First-principles data

## wolframite-type NiWO4
HSEsol results
highest spin magnetic moment among all atomic sites: 1.703 Bohr magnetons
measured: ordered moment 2.25 μB (for Ni, by neutron diffraction, on a single crystal)

## Mn6NiGe4 (R-3m)
PBE results
highest spin magnetic moment among all atomic sites: 2.380 Bohr magnetons

## La4Mn3O12 (R-3)
PBE+U results
highest spin magnetic moment among all atomic sites: 3.100 Bohr magnetons

## MgFeF5 (C2/c)
r²SCAN results
highest spin magnetic moment among all atomic sites: 4.300 Bohr magnetons

## spinel Mn2TiO4 (Fd-3m)
PBEsol results
remark: not the ground state
highest spin magnetic moment among all atomic sites: 4.345 Bohr magnetons
measured: Mn2TiO4 (α, P4122): ordered moment 4.8 μB (for Mn, Mn II and Mn III sites, neutron diffraction)

## CrN (I4/mmm), +2.4% (001) biaxial strain, out-of-plane dimension fixed
r²SCAN results
highest spin magnetic moment among all atomic sites: 2.570 Bohr magnetons
measured: unstrained CrN (orthorhombic antiferromagnetic, Pnma): ordered moment 2.36 μB (for Cr, neutron diffraction)

## NbVCo6 (R3m)
PBE results
highest spin magnetic moment among all atomic sites: 0.010 Bohr magnetons

## Ta3Mn4C7 (Cmcm)
PBE results
highest spin magnetic moment among all atomic sites: 1.960 Bohr magnetons

## CoRh2O4 (Fd-3m)
PBEsol results
highest spin magnetic moment among all atomic sites: 2.285 Bohr magnetons
measured: ordered moment 3.11 μB (cubic spinel, for Co, 4 K, neutron powder diffraction)

## Hf4NiBi2 (I4/mcm)
PBE results
highest spin magnetic moment among all atomic sites: 0.000 Bohr magnetons

## CoGa2Te4 (P-42m)
PBE results
highest spin magnetic moment among all atomic sites: 1.936 Bohr magnetons

## HfTi2VO8 (Cmmm)
r²SCAN results
highest spin magnetic moment among all atomic sites: 0.963 Bohr magnetons

## K2MnF6 (Fm-3m), on the lattice of Rb2MnF6
HSE06 results
highest spin magnetic moment among all atomic sites: 2.900 Bohr magnetons

## Ag2Tl3MnF9 (Pmc21)
PBE+U results
highest spin magnetic moment among all atomic sites: 3.170 Bohr magnetons

## LiAgCr2O4 (P6_3/mmc)
r²SCAN results
highest spin magnetic moment among all atomic sites: 2.920 Bohr magnetons

## La3CoTiO8 (Cmcm)
r²SCAN results
highest spin magnetic moment among all atomic sites: 2.930 Bohr magnetons

## MgCdV2O7 (Ima2)
PBE+U results
highest spin magnetic moment among all atomic sites: 0.000 Bohr magnetons

## Hf3VO8 (C2/m)
PBEsol results
highest spin magnetic moment among all atomic sites: 0.804 Bohr magnetons

## RbAgNiF5 (Imma)
r²SCAN results
highest spin magnetic moment among all atomic sites: 1.670 Bohr magnetons

## Pb2NiWO6 (Fm-3m), ε_[001] = -2%, uniaxial
HSE06 results
highest spin magnetic moment among all atomic sites: 1.742 Bohr magnetons

## PbMnSe2 (I4_1/amd), at the lattice parameters of CaMnSe2
PBE results
highest spin magnetic moment among all atomic sites: 4.177 Bohr magnetons

## LiCuCoO2 (Pnma)
r²SCAN results
highest spin magnetic moment among all atomic sites: 2.570 Bohr magnetons

## GdYN2 (P-6m2), pressure: 15 GPa
r²SCAN results
highest spin magnetic moment among all atomic sites: 6.758 Bohr magnetons

## colquiriite-type LiCaVF6
LDA+U results
highest spin magnetic moment among all atomic sites: 1.808 Bohr magnetons